Within PET-MAD-S 1.6+D3(BJ) (machine-learned potential), Sn2S3Se in P3m1 ((0001) in-plane biaxial strain of -3.6%) is found to have a volume per atom of 22.7 Å³/atom.

Within PET-OMAD-S (machine-learned potential), Si2CGe in P3m1 is found to have a volume per atom of 15.0 Å³/atom.

Within PET-MAD-S 1.6 (machine-learned potential), MgZnSe2 in P63mc is found to have a volume per atom of 24.5 Å³/atom.

Within DFT (PBEsol), LaScTa2O8 in Cm ((001) in-plane biaxial strain of +2%) is found to have a volume per atom of 13.7 Å³/atom.

Sc3AlN4 in Cmmm ((001) in-plane biaxial strain of -0.8%) was studied in DFT (PBEsol), where its volume per atom equals 10.4 Å³/atom.

ZnN4H8Br2 in C2/m ((001) in-plane biaxial strain of -1%) was studied in PET-MAD-S 1.6 (machine-learned potential), where its volume per atom equals 10.3 Å³/atom.

Within PBEsol+D3(BJ), InGa2P3 in P3m1 (+1% biaxial strain in the (0001) plane) is found to have a volume per atom of 21.9 Å³/atom.

LiFe6Ge3Si in R3m (ε_[0001] = -2.4%, uniaxial) was studied in MACE-MPA-0 (machine-learned potential), where its volume per atom equals 12.5 Å³/atom.

As measured, AuLi3 (Fm-3m) has a volume of 15.64 Å³/atom (diffraction). Within revPBE, AuLi3 in Pm-3m is found to have a volume per atom of 16.0 Å³/atom.

YScIn2N4 in Pmmm was studied in DFT (PBE), where its volume per atom equals 13.3 Å³/atom.

niobium phosphide (NbP) in I41md ((001) in-plane biaxial strain of -1%) was studied in MS2, where its volume per atom equals 15.6 Å³/atom.

Within DFT (PBEsol), Hf2Ti2N3 in R3m is found to have a volume per atom of 11.7 Å³/atom.

Within DFT (PBEsol), Mg3SeTe2 in C2/m is found to have a volume per atom of 23.9 Å³/atom.

Within DFT (PBEsol), Al6P5As in P3m1 ((0001) in-plane biaxial strain of -1%) is found to have a volume per atom of 20.6 Å³/atom.

GeSi3 in P-4m2 was studied in DFT (PBEsol), where its volume per atom equals 20.8 Å³/atom.

Cs2ClBr in P4/mmm was studied in MACE-MPA-0 (machine-learned potential), where its volume per atom equals 39.7 Å³/atom.